Simulation summary

Q: What does CHGNet 0.3.0 (machine-learned potential) give for wurtzite zinc(II) oxide in P63mc (-1.2% uniaxial strain along [0001]) (remark: without LO-TO splitting)?
A: The highest zone-center phonon is 475 cm-1.
When ZnO (P63mc) is measured, the highest zone-centre phonon is 552 cm⁻¹ (the silent B1 mode, at 10 K, by inelastic neutron scattering, on a single crystal).

Task: estimate the PET-OMat-S (machine-learned potential) result for TiVO4 in I-4m2 (+3.6% biaxial strain in the (001) plane, other dimensions held).
Answer: energy relative to the unstrained cell 35.77 meV/atom and mean in-plane stress, positive in tension 12.41 GPa

Q: What does PBE+U give for NaCl-type cuprous chloride?
A: The volume is 17.0 Å³/atom.
When CuCl (P63mc) is measured, the volume is 21.25 Å³/atom (diffraction).

Q: What does r2SCAN give for ZrTiO4 (zirconium titanate) in P2/c (remark: doubtful)?
A: The hole mass (harmonic mean over directions) is 1.696 m_e.

Task: estimate the PBEsol result for Cd1 Mg1 S1 Se1 in P3m1 (+3.6% uniaxial strain along [11-20], other dimensions held).
Answer: mean distance to the nearest neighbour 2.521 Å, shortest distance from S to its first shell of neighbours 2.468 Å and longest distance from S to its first shell of neighbours 2.580 Å

Task: estimate the PBE+D3+SOC result for Cd1 Te2 Zn1 in P3m1 (at 6 GPa).
Answer: calculated smallest direct gap 1.037 eV

Task: estimate the PBE+D3(BJ) result for 4H-tin(IV) sulfide.
Answer: lattice constant a 3.666 Å, lattice constant c 11.64 Å, density 4.481 g/cm³ and mean distance to the nearest neighbour 2.582 Å
In experiments on it, a = 3.647, c = 11.811 Å (4-layer polytype). In experiments on SnS2 (hexagonal, P-3m1), the density is 4.5 g/cm³.

Q: What does PBE give for Al1 As2 Ga2 P1 in I-4m2?
A: The calculated smallest direct gap is 1.081 eV.

Task: estimate the vdW-DF-C09 result for Au1 Pd1 Sn8 in C222 (remark: doubtful).
Answer: density of states within about 0.2 eV of the Fermi level 0.414 states/eV per atom

Task: estimate the Stillinger-Weber (force field) result for HgZn3Se2Te2 in Pmm2 (+0.5% uniaxial strain along [100]).
Answer: lowest optical phonon at the zone centre (negative if imaginary) 51.92 cm⁻¹

Q: What does PBE+D3(BJ) give for CaI2 (calcium iodide) in P63mc?
A: The static dielectric constant is 6.0.

Q: What does AM05 give for Al1 Fe3 Ni3 Sb1 in Amm2 (+0.75% biaxial strain in the (001) plane)?
A: The density of states within about 0.2 eV of the Fermi level is 0.838 states/eV per atom, the spin polarisation near the Fermi level is -34.11 % and the largest spin moment on one atom is 2.008 μB.

Task: estimate the PBE result for fcc iron (remark: not the ground state).
Answer: bulk modulus 212 GPa
In the lab, Fe (Fm-3m) shows a bulk modulus of 127 GPa (fcc, zero-pressure value from linear pressure fit, synchrotron X-ray diffraction).

Q: What does LDA give for Cd1 O2 Sn1 in P4/nmm (on the lattice of SnGeO2) (remark: doubtful)?
A: The density of states within about 0.2 eV of the Fermi level is 0.107 states/eV per atom.

Q: What does PBEsol0 give for a nanosheet of As6 S1 Se4 Te4 (remark: doubtful)?
A: The ionization potential is 5.89 eV.

Task: estimate the rev-vdW-DF2 result for C1 Hf1 N1 Ti1 in R3m.
Answer: calculated band gap 0.00 eV

Task: estimate the r2SCAN result for Pd1 Pt1 Si2 in Pmn21 (-1% biaxial strain in the (010) plane).
Answer: lattice constant a 3.528 Å, lattice constant b 5.636 Å, lattice constant c 5.954 Å, density 10.03 g/cm³, mean distance to the nearest neighbour 2.426 Å and shortest distance from Pd to its first shell of neighbours 2.416 Å

Q: What does PBE give for Fe4Co3Pd in P4/mmm?
A: The formation energy is 0.00 eV/atom.

Task: estimate the HSE06@PBE result for Bi1 Cl16 Nb2 Sb1 in C2 (+3% uniaxial strain along [010]).
Answer: calculated smallest direct gap 2.761 eV

Task: estimate the PBE result for a sheet of GeSb2SeTe3 (remark: doubtful).
Answer: ionization potential 5.08 eV

Q: What does PBE give for Ge1 N4 O2 Si2 Ti1 in P1 (remark: doubtful)?
A: The electron effective mass is 1.49 m_e.

Task: estimate the PW91 result for Li2SnF6 (lithium hexafluorostannate) in P-31m (+1% uniaxial strain along [11-20]).
Answer: energy relative to the unstrained cell 0.301 meV/atom and uniaxial stress, positive in tension 0.761 GPa

Task: estimate the PBE result for Ta3V8W in R3m (+2.4% biaxial strain in the (0001) plane, other dimensions held).
Answer: mean distance to the nearest neighbour 2.668 Å, shortest distance from V to its first shell of neighbours 2.515 Å and longest distance from V to its first shell of neighbours 2.575 Å

Q: What does r2SCAN give for cubic rubidium lead tribromide?
A: The electron effective mass is 0.22 m_e.